Experiment gives Au5Sn (R32) at ambient pressure a band gap of 0 eV (a metal, no gap). At the rev-vdW-DF2 level, Au5Sn [R32] (at 5 GPa) shows a computed E_gap of 0.00 eV.
At the HSE level, trigonal GaTaHfC [P-3m1] (-1% equibiaxial strain in (11-20)) shows a computed E_gap of 0.00 eV.
At the PBEsol+DMFT level, CoGa2S4 [I-4] shows a computed E_gap of 2.69 eV.
According to HSE, SrHfNb2O8 [P-3m1] (on the lattice of SrHfV2O8) has a computed E_gap of 5.77 eV.
According to PBE0, SrPtSO6 [P312] has a computed E_gap of 4.79 eV.
At the HSE level, Zr2SiGeO8 [I-4] shows a computed E_gap of 5.95 eV.
According to MS-B86bl, Ti3MoSi2 [Fmm2] (+2% uniaxial strain along [010]) has a computed E_gap of 0.00 eV.
At the HSE level, GaAl2BP4 [Pmm2] shows a computed E_gap of 1.69 eV.
According to GGA-PBEsol, β-TiAl2O5 [Cmcm] (under uniaxial strain of -2% in the [001] direction) has a computed E_gap of 2.95 eV.
At the GGA-PBEsol level, hexagonal InKO2 [P63/mmc] (-1% equibiaxial strain in (11-20)) shows a computed E_gap of 2.28 eV.
At the WC+SOC level, tetragonal Ru2CaSb2 [I4/mmm] shows a computed E_gap of 0.00 eV.
According to GGA-PBEsol, cubic PtRb2F6 [Fm-3m] has a computed E_gap of 2.70 eV.
Experimentally, unstrained MgSiAs2 (I-42d) has a band gap of 1.83 eV. At the DD-r²SCANH level, chalcopyrite MgSiAs2 (+1.6% biaxial strain in (100), no Poisson relaxation) shows a computed E_gap of 2.03 eV.
According to r²SCAN+D3(BJ), trigonal AlGa2InSb4 [P3m1] has a computed E_gap of 0.25 eV.
According to HSE, HfGeS2 [R-3m] (on the lattice of HfSnS2) has a computed E_gap of 0.00 eV.
According to PBEsol+SOC, tetragonal PdMoV2 [P4/mmm] has a computed E_gap of 0.00 eV.
At the GLLB-SC level, orthorhombic ZnCd3Mg2Te6 [C222] shows a computed E_gap of 2.28 eV.
At the HSE level, KYO2 [P63/mmc] shows a computed E_gap of 5.77 eV.
According to HSE, monoclinic AlB3Sb4 [Cm] has a computed E_gap of 0.65 eV.
Experimentally, BeTe (F-43m) has a band gap of 2.8 eV. According to MS2, wurtzite BeTe [P63mc] has a computed E_gap of 2.53 eV.
According to BEEF-vdW, monoclinic AlSBr [C2/m] has a computed E_gap of 3.31 eV.
According to DSH, brownmillerite In2Sr2O5 [Ima2] (under uniaxial strain of -0.8% in the [100] direction) has a computed E_gap of 3.63 eV.
At the SOGGA11-X level, monoclinic In2ZnCu2Se3S2 [Cm] shows a computed E_gap of 2.96 eV.
According to DSH, monoclinic Nb2TaSe6H3 [Cm] has a computed E_gap of 2.13 eV.